First-principles data

- orthorhombic PtW (Pmma, no. 51): DFT (r2SCAN) mean atomic volume 15.2 Å3/atom
- tetragonal Ni4CoSi10 (I4/m, no. 87): DFT (r2SCAN) mean atomic volume 12.8 Å3/atom
- tetragonal Sc4BS3 (I4/mmm, no. 139): DFT (r2SCAN) mean atomic volume 17.2 Å3/atom
- orthorhombic InLiS2: DFT (r2SCAN) mean atomic volume 22.9 Å3/atom [lab value: volume 22.43 Å³/atom (diffraction)]
- tetragonal SnNi2Hf2 (P42/mnm, no. 136): DFT (r2SCAN) mean atomic volume 16.6 Å3/atom
- tetragonal PaAsSe (P4/nmm, no. 129): DFT-PBEsol mean atomic volume 21.4 Å3/atom
- monoclinic IrScSe3 (P21/c, no. 14), non-spin-polarized: DFT (r2SCAN) mean atomic volume 20.7 Å3/atom
- triclinic MoTi3Bi5YO18 (P1, no. 1): DFT (r2SCAN) mean atomic volume 12.9 Å3/atom
- AlSiP (Pmn21): r2SCAN+rVV10 mean atomic volume 20.4 Å3/atom
- CaPb3TeS3 (Pm-3m): DFT (r2SCAN) mean atomic volume 28.4 Å3/atom
- hexagonal Re4CN (P-6m2, no. 187): DFT (r2SCAN) mean atomic volume 11.5 Å3/atom
- HgZnSe2 (I-42d): HSE06+D3 mean atomic volume 24.9 Å3/atom
- cubic Pt3CaS4 (Pm-3n, no. 223): DFT (r2SCAN) mean atomic volume 18.3 Å3/atom
- rhombohedral Cu5Li2S5 (R3m, no. 160): DFT (r2SCAN) mean atomic volume 15.7 Å3/atom
- hexagonal NbKO2 (P63/mmc, no. 194): hybrid DFT (HSE06) mean atomic volume 12.5 Å3/atom
- Cs3MoO4 (Pnma): r2SCAN+U mean atomic volume 24.1 Å3/atom
- inverse perovskite Ba3GeO (Pnma, no. 62): DFT (r2SCAN) mean atomic volume 31.1 Å3/atom
- hexagonal OsWB2 (P-6m2, no. 187): DFT (r2SCAN) mean atomic volume 10.8 Å3/atom
- Ag2Hg2InAsSe6 (Cm): BEEF-vdW mean atomic volume 29.6 Å3/atom
- orthorhombic ZrPbO3 (Amm2, no. 38): r2SCANh mean atomic volume 14.6 Å3/atom [lab value: volume 14.36 Å³/atom (diffraction)]
- monoclinic Bi2CdCa2 (Pm, no. 6): DFT (r2SCAN) mean atomic volume 31.3 Å3/atom
- tetragonal Al2MgSiAs4 (I-4, no. 82): DFT (r2SCAN) mean atomic volume 23.1 Å3/atom
- orthorhombic SrPbO3 (Pnma): hybrid DFT (HSE06) mean atomic volume 14.6 Å3/atom [lab value: volume 14.54 Å³/atom (diffraction)]
- BiSb3O6 (P213): hybrid DFT (HSE06) mean atomic volume 22.1 Å3/atom